Crystal, Symmetry, Case, experiment, Functional, Result
GeWO5, I4mm, external pressure of 1.5 GPa, -, DFT-PBEsol, volume per atom 15.9 Å^3/atom
cubic palladium disulfide, -, -, PdS2 (Pbca): volume 18.99 Å³/atom (diffraction), DFT (r2SCAN), volume per atom 17.3 Å^3/atom
ScCu3Se3, R-3, (0001)-plane biaxial strain: -1.5%, -, PBE0, calculated lowest direct band-gap energy E_dir 2.342 eV
CsLuS2, R-3m, -, "a = 3.98, c = 23.91 Å", DFT-PBEsol, D_calc 5.760 g/cm³; average nearest-neighbour interatomic distance 2.873 Å; unit cell dimension a 3.956 Å; lattice parameter c 23.74 Å; avg. NN distance at the Cs site (6 neighbors) 3.404 Å
YInTe2Cl2, -, "freestanding sheet, both in-plane lattice constants changed by +4.8%", -, DFT-PBEsol, calculated lowest direct band-gap energy E_dir 1.811 eV
SiGe, P-6m2, -1.6% biaxial strain in the (0001) plane, -, DFT (r2SCAN), unit cell dimension a 3.844 Å; lattice parameter c 6.484 Å; D_calc 4.030 g/cm³; average nearest-neighbour interatomic distance 2.367 Å; minimum distance from Ge to its nearest neighbors 2.370 Å; distance from germanium to the furthest atom in its first coordination sphere 2.458 Å
potassium diiodoargentate(I), P-3m1, -, -, PET-MAD-S 1.6 (machine-learned potential), E_form -1.08 eV per atom
Cr2VAs2I2, C2/m, -, -, DFT-PBEsol, unit cell dimension a 13.46 Å; b 3.801 Å; lattice parameter c 6.778 Å; D_calc 5.919 g/cm³; average nearest-neighbour interatomic distance 2.546 Å; lattice angle β of the conventional cell 115.4 °